| crystal | symmetry | case | method | remark | result | observed |
|---|---|---|---|---|---|---|
| In3AlAs2Sb2 | P3m1 | +1% strain applied along the [0001] axis | HSE06 | - | calculated energy band gap 0.00 eV | - |
| VRuPtAu | Pmmm | +1.5% equibiaxial strain in (100) | SOGGA | - | volume per atom 14.5 Å³/atom | - |
| Mg2RuGa3 | R-3m | -1% equibiaxial strain in (0001) | PBEsol | - | density of states within about 0.2 eV of the Fermi energy 0.378 states/eV per atom; energy relative to the unstrained structure 1.894 meV atom⁻¹; average of the two in-plane principal stresses (tension taken as positive) -1.886 GPa | - |
| Ba2SrO3 | Cmcm | at 3 GPa | HSE06 | - | calculated energy band gap 3.99 eV | - |
| Cs2AgCl7 | I4/mmm | - | evGW@r2SCAN | - | calculated energy band gap 3.12 eV | - |
| Ru2AgGa4 | I4/mmm | - | PBEsol | - | volume per atom 15.5 Å³/atom | - |
| Ti6In2N | P-3m1 | lattice fixed to that of Ti6Al2N | HSE12s | - | density of states within about 0.2 eV of the Fermi energy 0.820 states/eV per atom | - |
| BaLa2Zn2 | Cmmm | - | r²SCAN | - | volume per atom 33.5 Å³/atom | - |
| W3Mo3SnGe | R3 | - | r2SCAN+SOC | - | volume per atom 15.9 Å³/atom | - |
| ZrRhNiCu | Pmmm | +4.5% uniaxial strain along [001], other dimensions held | r²SCAN | - | lowest Γ-point phonon frequency excluding acoustic modes (imaginary reported as negative) 133.5 1/cm | - |
| K2MgCdP2 | P-4m2 | - | WC | - | electron effective mass 0.15 m_e | - |
| CdI2-type SiS2 | P-3m1 | +1% uniaxial strain along [11-20] | rev-vdW-DF2 | - | volume per atom 18.3 Å³/atom | unstrained SiS2 (I-42d): volume = 21.34 Å³/atom (diffraction) |
| KLaS2 (potassium lanthanum sulfide) | R-3m | -1.5% strain applied along the [1-100] axis | PBEsol | - | volume per atom 28.0 Å³/atom | unstrained KLaS2 (R-3m): volume = 28.79 Å³/atom (300 K, diffraction) |
| Ga8PAs3Sb4 | R3m | - | MS0 | doubtful: it includes the strain energy of another functional's geometry | ΔE_f -0.22 eV per atom | - |
| NiZrF6 | Fm-3m | -1.5% equibiaxial strain in (001) | PET-OMat-S (machine-learned potential) | without LO-TO splitting | ω_max(Γ) 683 1/cm | - |
| ZrSi2C3 | Imm2 | - | HSE06 | - | calculated smallest direct gap 1.109 eV | - |